Calculated properties

rock salt ZrO [Fm-3m] by r²SCAN+rVV10 -> volume 11.9 Å3/atom [expt.: volume 12.33 Å³/atom (diffraction)]
Mo<sub>3</sub>NiTe<sub>3</sub> [C2/m], double counting: fixed, bands: r2scan, kelvin: 600 by r²SCAN+DMFT at 600 K with a fixed double counting -> proportion of states on the magnetic ions at the poorer edge of the DMFT band gap, defined as 0 if the gap is absent or set by a broad band 0.00 %
Nb<sub>2</sub>Sr<sub>3</sub>O<sub>8</sub> [R-3m] by r²SCANh -> computed band gap 5.77 eV
Cr5HfNb6Se18 [P-31m] by r2SCAN -> incompressibility 67 GPa
TcMoBr<sub>7</sub> [P-1] by r²SCAN+rVV10 -> max. atomic moment 1.63 μ_B, spontaneous magnetization 0.00 T, energy of the lowest non-ferromagnetic order relative to the ferromagnetic state -102 meV per magnetic atom
GaGeSb [Pmma] by r²SCAN+rVV10 -> magnetic moment 0.00 μ_B/atom
Sc6Ir2B [Immm] by r2SCAN -> ρ<sub>calc</sub> 6.60 g cm⁻³, E<sub>compound</sub> − E<sub>competing</sub> phases 79 meV atom⁻¹, atomisation energy per atom 5.65 eV/atom, N(E<sub>F</sub>) 0.50 per eV per atom
Zn<sub>5</sub>Hg<sub>3</sub>Rh<sub>2</sub>Y<sub>2</sub> [Pm] by r2SCAN -> magnetic moment 0.00 μ_B/atom
MnTa<sub>4</sub>C<sub>3</sub> [P6<sub>3</sub>/mmc] by r2SCAN -> shear modulus μ 139 GPa, tensile modulus 345 GPa
MnVTa [Imma] by r²SCAN+rVV10 -> volume 14.1 Å3/atom
GaFe<sub>2</sub>La<sub>2</sub>Ge<sub>3</sub> [P1], double counting: fixed, bands: r2scan, kelvin: 600 by r²SCAN+DMFT at 600 K with a fixed double counting, paramagnetic -> DMFT bandgap E<sub>g</sub> in the PM phase 0.0 eV, largest screened local moment along one axis from paramagnetic DMFT 1.34 μ_B, highest DMFT-calculated instantaneous local moment along the quantization axis 2.17 μ_B
Ti4Mn2C [Fd-3m] by r2SCAN -> ρ<sub>calc</sub> 5.31 g cm⁻³, E<sub>compound</sub> − E<sub>competing</sub> phases 48 meV atom⁻¹, atomisation energy per atom 5.03 eV/atom, N(E<sub>F</sub>) 0.72 per eV per atom
Ag<sub>5</sub>PO<sub>4</sub> [P-1] by r²SCAN+rVV10 -> E<sub>compound</sub> − E<sub>competing</sub> phases 15 meV atom⁻¹, atomisation energy per atom 4.07 eV/atom
Cr<sub>2</sub>ZnO<sub>4</sub> [Fd-3m] by r²SCAN+U -> max. atomic moment 2.43 μ_B, spontaneous magnetization 0.00 T, energy of the lowest non-ferromagnetic order relative to the ferromagnetic state -25 meV per magnetic atom
Fe<sub>2</sub>Nb<sub>4</sub>Ge [Cmmm] by r2SCAN -> ρ<sub>calc</sub> 8.52 g cm⁻³, E<sub>compound</sub> − E<sub>competing</sub> phases 36 meV atom⁻¹, atomisation energy per atom 5.76 eV/atom, N(E<sub>F</sub>) 0.73 per eV per atom
ScPmSiO<sub>5</sub> [P-1] by PET-OMat, harmonic, on a structure that the potential relaxed and DFT didn't -> wavenumber of the lowest-lying q = 0 optical phonon computed with an ML potential (negative for an unstable mode) 86 1/cm, maximum phonon frequency at Γ from a machine-learned interatomic potential (no NAC) 906 1/cm, lowest phonon frequency at cell-doubling wavevectors from a machine-learning potential (negative if imaginary) 39 1/cm, largest imaginary phonon frequency from a machine-learning potential (given as negative, 0 if none) 0 1/cm, phonon ω<sub>max</sub> (MLIP) 981 1/cm, average vibrational frequency calculated with a machine-learned force field 398 1/cm